## Re3S4Cl (P-1)
HSE06@PBE results
calculated bandgap energy: 1.92 eV

## SnSiS₂Te₂, isolated sheet
vdW-DF-C09 results
calculated bandgap energy: 0.00 eV

## gallium nitride, (110)-cut slab, about 10 Å thick, with In for the outermost Ga
GGA-PBE results
calculated bandgap energy: 0.29 eV

## Rb₂AgInCl₆ double perovskite (Fm3̄m)
GGA-PBEsol results
calculated bandgap energy: 0.76 eV

## CdI2-type tin diselenide, isolated sheet, 3 layers
HSEsol results
calculated bandgap energy: 1.24 eV
observed: SnSe2 (P-3m1): band gap 1.0 eV (n-type)

## (110) SrCaPCl surface (P4/mmm), 6.1 Å film
HSE results
calculated bandgap energy: 2.02 eV

## In₂Ga₂SeSTe₂, isolated sheet
LDA results
calculated bandgap energy: 1.38 eV

## (112̄0) In₂PAs surface (R3m), 4.3 Å film
HSE results
calculated bandgap energy: 2.36 eV

## Au (Im-3m), (110) surface, 4.6 Å film
PW91 results
calculated bandgap energy: 0.00 eV
observed: bulk Au (Fm-3m): band gap 0 eV (a metal, no gap)

## Ga2AlAs3 (P3m1), (11-20) surface, 8.0 Å film
LDA results
calculated bandgap energy: 0.99 eV

## ZrTiSi2 (Pmn21), (100) surface, 7.4 Å film
GGA-PBE results
calculated bandgap energy: 0.00 eV

## K₂AgAs (Cmcm)
GGA-PBEsol results
calculated bandgap energy: 1.16 eV

## Ir₂GeSi (Pmm2)
r²SCAN results
calculated bandgap energy: 0.00 eV

## (100) WSnO₄ surface (Cmmm), 10.2 Å film
RPBE results
calculated bandgap energy: 0.00 eV
observed: bulk WSnO4 (β, cubic, P213): band gap 2.6 eV

## WVS₄ (C2/m), isolated sheet, 1 layer
optB88-vdW results
calculated bandgap energy: 0.00 eV

## Nb₂TiMoS₈ (Pm)
LDA results
calculated bandgap energy: 0.00 eV

## TiRuGe, (001)-cut slab, about 12 Å thick (on the ordered crystal's own axes), with W for the outermost Ti
GGA-PBE results
calculated bandgap energy: 0.00 eV

## (101̄0) VMoN₂ surface (P6₃/mmc), 7.3 Å film
r²SCAN results
calculated bandgap energy: 0.00 eV

## (100) cadmium metastannate surface (C2/m), 5.8 Å film
HSE06@PBE results
calculated bandgap energy: 2.29 eV
observed: bulk CdSnO3 (Pnma): optical gap 3.0 eV (at an unstated temperature)

## InGaZnO4 (R3m), (11-20) surface, 8.4 Å film
revPBE results
remark: doubtful: the cell's symmetry or starting geometry may have kept it from a lower structure
calculated bandgap energy: 1.42 eV
observed: bulk InGaZnO4 (phase not stated): band gap 3.4 eV

## tetragonal bismuth chloride oxide (P4/nmm), isolated sheet, 3 layers
PBE+D3(BJ) results
calculated bandgap energy: 2.67 eV
observed: bulk BiOCl (P4/nmm): band gap 3.4 eV

## (110) body-centered cubic molybdenum surface, 19.8 Å film
optB88-vdW results
calculated bandgap energy: 0.00 eV
observed: bulk Mo (Im-3m): band gap 0 eV (a metal, no gap)

## (001) Na₅Cl₃Br₂ surface (C2/m), 12.8 Å film
HSE06@PBE results
calculated bandgap energy: 5.68 eV

## BaMgC₂O₆ (R3̄m)
PBE0@PBE results
calculated bandgap energy: 6.96 eV